DFT-r2SCAN predicts that a C₂InSSc₄(112̄0) slab (space group P6̄m2, hexagonal) (8.4 Å thick layer) (remark: doubtful) has an electronic DOS in a window of about ±0.2 eV centered on the Fermi energy of 0.366 states/eV per atom.

DFT (LDA) predicts that an O₃SrV(010) slab (space group P2₁/m, monoclinic) (4.0 Å thick layer) has an ionization potential of 2.52 eV.

In the lab, undoped MgMoO4 (C2/m) shows a band gap of 4.97 eV (single crystal, optical absorption edge). M05 gives a Se_Mo center in wolframite-type magnesium molybdate (1 in every 4 substituted) a calculated largest spacing between adjacent energy levels near the Fermi level of 4.753 eV and a calculated HOMO-LUMO gap of 4.753 eV.

DFT-HSE06 predicts that a FeGaPt₂(100) slab (space group I4/mmm, tetragonal) (5.8 Å thick layer) (remark: doubtful: the cells may be in different spin or electronic states, so their differences needn't come from the stated change) has a work function Φ of 4.51 eV.

DFT-r2SCAN gives an Al₂AsGaP₂(010) slab (space group Imm2, orthorhombic) (7.8 Å thick layer) an electron affinity of 4.18 eV.

PET-MAD-S 1.6+D3(BJ) (machine-learned potential) predicts that a Cl₃FrTl(110) slab (space group Fm3̄m, cubic) (11.7 Å thick layer) has a surface formation energy of 0.23 J/m².

DFT-HSE06 gives the (11-20) surface of BaAuSn (space group P63/mmc) (7.0 Å film) a work function Φ of 3.31 eV.

DFT (LDA) predicts that a PPdSr(100) slab (space group I4₁md, tetragonal) (6.3 Å thick layer) (remark: doubtful: it includes the strain energy of another functional's geometry) has a surface formation energy of 1.37 J/m².

DFT-HSE06 gives a GeHgSe(100) slab (space group P2₁/m, monoclinic) (3.9 Å thick layer) an ionization potential of 5.11 eV.

DFT-PBEsol predicts that a Cu₄Pd₅W(110) slab (space group P4/mmm, tetragonal) (5.9 Å thick layer) has a surface formation energy of 2.08 J/m².

PET-OMat-S (machine-learned potential) gives BaCaCo5Ge4 (space group Cm) a K_0 of 55 GPa.

DFT-r2SCAN gives Al₄Fe₅Ga (space group P4/mmm, tetragonal) (remark: doubtful: it relaxed to a cell whose proportions differ from the given one's by over 8%) an electronic DOS in a window of about ±0.2 eV centered on the Fermi energy of 0.834 states/eV per atom, a spin polarization near the Fermi level of -54.04 %, a C11 of 11.92 GPa, a C12 of 256.0 GPa, a C13 of 44.96 GPa and a C33 of 219.5 GPa.